{"compound": "beta-MoB", "method": "HSE", "volume [Å³/atom]": 10.1, "lab value": "MoB (I41/amd): volume = 10.23 Å³/atom (diffraction)"}
{"compound": "TiGeO4", "space_group": "P-421m, tetragonal", "method": "r²SCAN", "formation energy [eV/atom]": -2.57}
{"compound": "thiourea phase V (CH4N2S)", "system": "at 8 GPa", "method": "r2SCAN+D4", "volume [Å³/atom]": 8.0, "lab value": "CH4N2S (Pnma) at ambient pressure: volume = 11.27 Å³/atom (diffraction)"}
{"compound": "BaIrPtO6", "space_group": "P312, trigonal", "system": "(0001) in-plane biaxial strain of +1%, no out-of-plane cell relaxation", "method": "M06-SX", "theoretical band gap [eV]": 1.48}
{"compound": "PbCd4Se5", "space_group": "Imm2, orthorhombic", "method": "PBEsol+D3(BJ)", "hole mass (harmonic mean over directions) [m_e]": 1.785}
{"compound": "LiNbO3-type ZnTiO3", "method": "r²SCAN", "formation energy [eV/atom]": -2.67, "lab value": "ZnTiO3 (R-3): formation enthalpy = -309.1 kcal/mol (298 K)"}
{"compound": "Fe2Co3Ni4", "space_group": "C2/m, monoclinic", "method": "GGA-PBEsol", "density of states within about 0.2 eV of the Fermi level [states/eV per atom]": 0.904, "spin polarisation near the Fermi level [%]": -62.80, "largest spin moment on one atom [μB]": 2.650}
{"compound": "CoPt2Ni9", "space_group": "P4/mmm", "system": "-0.8% uniaxial strain along [100]", "method": "r²SCAN", "net magnetic moment [μB/atom]": 0.79}
{"compound": "SbInF6", "space_group": "R-3, rhombohedral", "system": "under biaxial strain of -1.5% in the (0001) plane", "method": "sX-LDA", "theoretical band gap [eV]": 4.32}
{"compound": "Cd3Mg2Se3TeS", "space_group": "Cm", "method": "GGA-PBEsol", "hole mass (harmonic mean over directions) [m_e]": 0.486}
{"compound": "Ca3YTe4", "space_group": "Cmmm, orthorhombic", "method": "GGA-PBEsol", "formation energy [eV/atom]": -1.58}
{"compound": "HgO", "space_group": "P3221, trigonal", "system": "under biaxial strain of +0.75% in the (10-10) plane", "method": "r2SCAN+D4", "remark": "doubtful", "hole mass (harmonic mean over directions) [m_e]": 1.873}